Calculations on a Sb-for-S substitution (SbS) in In1 S1 (space group Pnnm) (1/16 substitution) with HSE yield a calculated largest gap near EF of 1.062 eV and a calculated ε(lowest unoccupied) − ε(highest occupied) of 0.000 eV. As measured, undoped In1 S1 (orthorhombic, Pnnm) has a band gap of 2.11 eV (single crystal, 10 K, optical absorption).

Calculations on an Al-for-Po substitution (AlPo) in At6 Cs2 Po1 (space group Fm-3m) (1/4 substitution) with SCAN+rVV10 (remark: doubtful: the moment doesn't fit the electron count, so bands are partly filled on this k-mesh) yield a net spin magnetic moment per cell of 0.532 μB and a largest local magnetic moment (spin contribution) of 0.059 μB.

Calculations on In2GaAs3 (space group P21) with HSE yield a calculated largest gap near EF of 0.649 eV and a calculated ε(lowest unoccupied) − ε(highest occupied) of 0.649 eV.

Calculations on a Te-for-Br substitution (TeBr) in Ba1 Br1 H1 O1 (space group Pnma) (1/8 substitution) with r²SCAN0 yield a calculated largest gap near EF of 2.809 eV, a calculated ε(lowest unoccupied) − ε(highest occupied) of 2.469 eV, a net spin magnetic moment per cell of 1 μB and a largest local magnetic moment (spin contribution) of 0.581 μB.

Calculations on a neutral Zn antisite on the Cd site (ZnCd) in Cd1 Se1 Te2 Zn2 (space group I-4m2) (30 atoms per supercell) with r²SCAN0 yield a calculated largest gap near EF of 2.795 eV and a calculated ε(lowest unoccupied) − ε(highest occupied) of 2.795 eV.

With HISS, we obtain for a neutral Y interstitial in BaY2O4 (space group Fd-3m) (28-atom cell) (remark: doubtful: the cell, or its vacuum, may be too small for this result) a calculated largest gap near EF of 4.169 eV.

With HSE, we obtain for a neutral Cd monovacancy (VCd) (site 2 of 5) in Cd5 Mg1 Se1 Te5 (space group Pm) (24 atoms per supercell) (remark: doubtful: a missing or small moment may come from starting with too little spin, or none) a calculated largest gap near EF of 1.640 eV and a calculated ε(lowest unoccupied) − ε(highest occupied) of 0.000 eV.

With GGA-PBEsol, we obtain for Rb1 Sb1 Te2 (space group R3m) a lattice constant a of 4.442 angstrom and a c-axis lattice parameter of 25.55 angstrom.